Calculated properties

Task: estimate the DFT-r2SCAN result for trigonal Mn3Co6Sn2As in No. 164.
Answer: largest atomic moment 3.42 μB, magnetisation 1.23 T, size of the spin polarisation at Fermi level 72 % and lead of parallel spins over the best other order 96 meV per magnetic atom

Q: What does DFT-r2SCAN give for tetragonal Co2NiAl2 in No. 139?
A: The largest atomic moment is 1.68 μB, the magnetisation is 0.63 T, the size of the spin polarisation at Fermi level is 56 % and the lead of parallel spins over the best other order is 22 meV per magnetic atom.

Q: What does DFT-PBE give for GdBN2 in R-3m?
A: The largest atomic moment is 6.82 μB, the magnetisation is 0.00 T and the lead of parallel spins over the best other order is -6 meV per magnetic atom.

Task: estimate the r²SCAN+U result for LiFeSe4O10 in Pnc2.
Answer: largest atomic moment 4.03 μB, magnetisation 0.00 T and lead of parallel spins over the best other order -10 meV per magnetic atom

Task: estimate the r²SCAN+U result for orthorhombic RbMn2F6 in No. 74.
Answer: largest atomic moment 4.10 μB, magnetisation 0.72 T and lead of parallel spins over the best other order 12 meV per magnetic atom

Task: estimate the r²SCAN+rVV10 result for La2MnC6Sb in R3m.
Answer: largest atomic moment 3.59 μB, magnetisation 0.00 T, size of the spin polarisation at Fermi level 0.0 % and lead of parallel spins over the best other order -68 meV per magnetic atom

Q: What does r²SCAN+U+rVV10 give for CrF2 in R-3?
A: The largest atomic moment is 3.07 μB, the magnetisation is 0.00 T and the lead of parallel spins over the best other order is -5 meV per magnetic atom.
Experiment gives CrF2 (distorted rutile, P21/c) an ordered moment of 3.96 μB (for Cr).

Task: estimate the r²SCAN+U+rVV10 result for rhombohedral dimanganese trioxide in No. 148.
Answer: largest atomic moment 4.04 μB, magnetisation 0.00 T and lead of parallel spins over the best other order -21 meV per magnetic atom
Measurements on Mn2O3 (Pbca) find an ordered moment of 4.2 μB (for Mn, 2 K, neutron powder diffraction).

Task: estimate the DFT-r2SCAN result for cubic KOs2O6 in No. 227.
Answer: largest atomic moment 0.66 μB, magnetisation 0.00 T, size of the spin polarisation at Fermi level 0.0 % and lead of parallel spins over the best other order -57 meV per magnetic atom

Q: What does DFT-r2SCAN give for MnNi9Ga2 in P4/mmm?
A: The largest atomic moment is 3.52 μB, the magnetisation is 0.64 T, the size of the spin polarisation at Fermi level is 29 % and the lead of parallel spins over the best other order is 11 meV per magnetic atom.

Task: estimate the DFT-r2SCAN result for LiTi3C2 in P63/mmc.
Answer: largest atomic moment 0.27 μB, magnetisation 0.00 T, size of the spin polarisation at Fermi level 0.0 % and lead of parallel spins over the best other order -10 meV per magnetic atom

Q: What does r²SCAN+rVV10 give for Cs3Co2Fe2O8 in P-4?
A: The largest atomic moment is 3.28 μB, the magnetisation is 0.04 T and the lead of parallel spins over the best other order is -632 meV per magnetic atom.

Q: What does DFT-r2SCAN give for tetragonal CeCrF6 in No. 87?
A: The largest atomic moment is 2.39 μB.

Task: estimate the r²SCAN+U result for monoclinic K2CoMo3O11 in No. 15.
Answer: largest atomic moment 2.58 μB, magnetisation 0.00 T and lead of parallel spins over the best other order -14 meV per magnetic atom

Q: What does r²SCAN+rVV10 give for tetragonal GdAc2O4Cl in No. 123 (remark: the magnetic order is undecided)?
A: The largest atomic moment is 6.91 μB, the magnetisation is 0.53 T and the lead of parallel spins over the best other order is 0.0 meV per magnetic atom.

Task: estimate the DFT-HSE06 result for monoclinic Cu4Mn7O16 in No. 12.
Answer: largest atomic moment 3.35 μB, magnetisation 0.87 T and lead of parallel spins over the best other order 26 meV per magnetic atom

Task: estimate the r²SCAN+U result for monoclinic LiCr2Cl6 in No. 5.
Answer: largest atomic moment 3.42 μB, magnetisation 0.45 T and lead of parallel spins over the best other order 12 meV per magnetic atom

Q: What does DFT-r2SCAN give for tetragonal FeRh2 in No. 139?
A: The largest atomic moment is 3.38 μB, the magnetisation is 1.56 T, the size of the spin polarisation at Fermi level is 50 % and the lead of parallel spins over the best other order is 38.2 meV per magnetic atom.

Q: What does DFT-r2SCAN give for orthorhombic Ti2OF4 in No. 71?
A: The largest atomic moment is 0.49 μB, the magnetisation is 0.00 T, the size of the spin polarisation at Fermi level is 0.0 % and the lead of parallel spins over the best other order is -29.7 meV per magnetic atom.

Q: What does DFT-r2SCAN give for Np3Pt3Ga8 in Immm (remark: the magnetic order is undecided)?
A: The largest atomic moment is 3.90 μB, the magnetisation is 0.56 T and the size of the spin polarisation at Fermi level is 47 %.

Q: What does r²SCAN+rVV10 give for trigonal Li2Mn(OH)6 in No. 159 (remark: the magnetic order is undecided)?
A: The largest atomic moment is 2.55 μB and the magnetisation is 0.33 T.

Q: What does DFT-r2SCAN give for LaCrReO6 in F-43m?
A: The largest atomic moment is 2.09 μB, the magnetisation is 0.21 T, the size of the spin polarisation at Fermi level is 100 % and the lead of parallel spins over the best other order is 189 meV per magnetic atom.

Task: estimate the DFT-PBE result for tetragonal CeIr2GaSi in No. 129.
Answer: largest atomic moment 0.41 μB, magnetisation 0.00 T, size of the spin polarisation at Fermi level 0.0 % and lead of parallel spins over the best other order -0.6 meV per magnetic atom

Q: What does r²SCAN+U give for triclinic Co3Mn3W2O12 in No. 1 (remark: the magnetic order is undecided)?
A: The largest atomic moment is 4.15 μB, the magnetisation is 0.63 T and the lead of parallel spins over the best other order is -21 meV per magnetic atom.

Q: What does DFT-PBE give for tetragonal CrNi4Cu2Sb in No. 139?
A: The largest atomic moment is 2.93 μB, the magnetisation is 0.44 T, the size of the spin polarisation at Fermi level is 16 % and the lead of parallel spins over the best other order is 63 meV per magnetic atom.

Q: What does DFT-r2SCAN give for monoclinic NiFeF6 in No. 14?
A: The largest atomic moment is 3.95 μB, the magnetisation is 0.00 T and the lead of parallel spins over the best other order is -14 meV per magnetic atom.

Task: estimate the DFT-r2SCAN result for tetragonal SrFe2Si2 in No. 139.
Answer: largest atomic moment 2.12 μB, magnetisation 0.00 T, size of the spin polarisation at Fermi level 0.0 % and lead of parallel spins over the best other order -32 meV per magnetic atom

Task: estimate the r²SCAN+rVV10 result for monoclinic Sr2Cr(BO3)2 in No. 12.
Answer: largest atomic moment 3.03 μB, magnetisation 0.00 T and lead of parallel spins over the best other order -3.8 meV per magnetic atom

Q: What does DFT-r2SCAN give for orthorhombic K3Mn2CoP3 in No. 59?
A: The largest atomic moment is 3.77 μB, the magnetisation is 0.14 T, the size of the spin polarisation at Fermi level is 9 % and the lead of parallel spins over the best other order is -234 meV per magnetic atom.

Q: What does DFT-r2SCAN give for rhombohedral ZrCo2 in No. 166?
A: The largest atomic moment is 1.64 μB, the magnetisation is 0.62 T, the size of the spin polarisation at Fermi level is 19 % and the lead of parallel spins over the best other order is 23 meV per magnetic atom.

Task: estimate the DFT-r2SCAN result for GdNi4In in F-43m.
Answer: largest atomic moment 7.05 μB, magnetisation 0.91 T, size of the spin polarisation at Fermi level 26 % and lead of parallel spins over the best other order 4 meV per magnetic atom
Measurements on GdNi4In (F-43m) find a saturation moment per atom of 1.15 μB (powder, 2 K, SQUID magnetometry).

Q: What does DFT-r2SCAN give for EuTaO3 in Pm-3m (remark: the magnetic order is undecided)?
A: The largest atomic moment is 6.86 μB, the magnetisation is 1.25 T, the size of the spin polarisation at Fermi level is 8 % and the lead of parallel spins over the best other order is 3 meV per magnetic atom.